Simulation summary

Compound, Space group, System, Theory, Remark, Result, experimental value
TaSi2C3, P3m1, -, MACE-MPA-0 (machine-learned potential), -, softest optical mode frequency at q = 0 (negative if unstable) 112.6 cm⁻¹, -
Al2B2NAs3, Cm, -, MACE-MPA-0 (machine-learned potential), without LO-TO splitting, highest-frequency Γ mode without LO–TO splitting 780 cm⁻¹, -
LuCdNO, Pmma, cell parameters taken from MgLuNO, DFT (r2SCAN), -, mean nearest-neighbour (NN) spacing 2.120 Å; avg. NN distance at the Cd site (5 neighbors) 2.214 Å, -
LuY2F3Br6, C2/m, -, SCAN+rVV10, -, volume 27.7 A^3/atom, -
Pb2LaNbO6 (lead lanthanum niobium oxide), I4/m, -, DFT (r2SCAN), -, volume 15.4 A^3/atom, -
GePbS4, I-4, -, DFT (PBEsol), -, electron effective mass m* 0.27 m₀, -
Mg-Hf-Cu compound MgHfCu2, P4/mmm, -, DFT (PBEsol), -, softest optical mode frequency at q = 0 (negative if unstable) 133.4 cm⁻¹; phonon-induced electrical resistivity parallel to the basal plane at 300 K 23.05 μΩ-cm; e-ph resistivity at 300 K (I ∥ c) 20.17 μΩ-cm; electron-phonon coupling constant λ 0.561; electron MFP at 300 K 5.425 nm, -
Ga2Ag2SeTe3, C2, -, PET-OMAD-S (machine-learned potential), -, volume 28.5 A^3/atom, -
Ni-Au-Ag compound NiAuAg2, R3m, -, OFR2, doubtful: it includes the strain energy of another functional's geometry, E_form 0.13 eV per atom, -
Na2LiAg3C6, R32, +2.25% uniaxial strain along [11-20], DD-RSH-CAM, -, computed smallest direct gap 4.740 eV, -
Sb2SO6, C2/c, -, DFT (LDA), doubtful: it relaxed to a cell whose proportions differ from the given one's by over 8%, volume 12.7 A^3/atom, -
MgCd5Te6, R3, -, AM05, -, volume 34.8 A^3/atom, -
Al5P2As3, I-4m2, -, WC, doubtful, electron effective mass m* 0.32 m₀, -
Li-Ba-Bi compound LiBaBi, P-6m2, -, DFT (PBEsol), -, softest optical mode frequency at q = 0 (negative if unstable) 62.39 cm⁻¹; isotropic average of the lattice thermal conductivity tensor at 300 K 3.027 W/(m·K); 300 K lattice thermal conductivity (LTC) transverse to the c axis 3.372 W/(m·K); average lattice thermal conductivity of the isotopically pure crystal at 300 K 3.090 W/(m·K), -
Zr3GaC (zirconium gallium carbide), Pm-3m, -, DFT (r2SCAN), -, density 6.484 g cm⁻³; mean nearest-neighbour (NN) spacing 2.435 Å; length of lattice vector a 4.498 Å; avg. NN distance at the Ga site (12 neighbors) 3.181 Å, -
ZrO2 (zirconium oxide), C2/m, -, DFT (LDA), -, computed smallest direct gap 4.552 eV, "ZrO2 (monoclinic, P21/c): smallest direct gap = 5.3 eV (electron energy loss spectroscopy)"
Ta2WNi, P4/mmm, -, EAM (force field), -, "stiffness matrix element C44 95.70 GPa; Poisson's ratio (Hill) 0.319; speed of sound (longitudinal, polycrystalline) 4.136 km s⁻¹; isotropic aggregate VS 2.132 km s⁻¹; Debye temperature from elastic constants 285.1 K", -
W4Si3Ge, C2/m, -, DFT (r2SCAN), -, E_form 0.15 eV per atom, -
Ba2Nb2O7, C2/m, +3% uniaxial strain along [010], hybrid DFT (HSE06), -, computed band gap 5.77 eV, -
CdAu5Al, P4/mmm, -, DFT (r2SCAN), -, density of states within about 0.2 eV of the Fermi energy 0.275 states/eV per atom, -
CsKO2 (cesium potassium oxide), C2/c, -, SCAN, -, E_form -1.20 eV per atom, -
AlInGaBAs4, Pm, -, AM05, doubtful, electron effective mass m* 0.20 m₀, -
Y2Sc3In2N7 (yttrium scandium indium nitride), R3m, (0001)-plane biaxial strain: -3%, hybrid DFT (HSE06), -, computed smallest direct gap 2.025 eV; strain energy 33.66 meV per atom; avg. in-plane stress (+ = tension) -15.02 GPa, -
Mg-La-Ag compound Mg2LaAg, F-43m, -, vdW-DF-C09, -, volume 23.5 A^3/atom, -
Zr-Rh-Cu-Al compound Zr3RhCu2Al3, P-62m, -, MACE-MPA-0 (machine-learned potential), -, "stiffness matrix element C44 73.12 GPa; Poisson's ratio (Hill) 0.297; speed of sound (longitudinal, polycrystalline) 5.409 km s⁻¹; isotropic aggregate VS 2.906 km s⁻¹; Debye temperature from elastic constants 374.5 K", -
AuCu3O2 (gold copper oxide), P2, -, PBEsol+U, -, volume 13.5 A^3/atom, -
In3AlAg4Mg2Sr2, Cm, -, DFT (r2SCAN), -, density 5.845 g cm⁻³; mean nearest-neighbour (NN) spacing 2.875 Å; length of lattice vector a 17.30 Å; lattice constant b 4.699 Å; lattice parameter c 8.126 Å; conventional-cell β 118.0 deg, -
Ag2O3, Fdd2, -1% biaxial strain in the (100) plane, DFT (PBEsol), -, computed band gap 0.44 eV, -
RbNbSe3 (rubidium niobium selenide), Cmc2_1, "ε_biax = +2% in the (001) plane, all other strains zero", SevenNet-l3i5 (machine-learned potential), -, strain energy 1.817 meV per atom; avg. in-plane stress (+ = tension) 0.466 GPa, -
AgSrSCl, P4/nmm, -, PET-OMAD-S (machine-learned potential), -, volume 21.9 A^3/atom, -
AuNiO2 (gold nickel oxide), P6_3/mmc, -, hybrid DFT (HSE06), without LO-TO splitting, highest-frequency Γ mode without LO–TO splitting 609 cm⁻¹, -
RbCsBr2F2, I4mm, pressurized to 1 GPa, DFT (r2SCAN), without LO-TO splitting, highest-frequency Γ mode without LO–TO splitting 290 cm⁻¹, -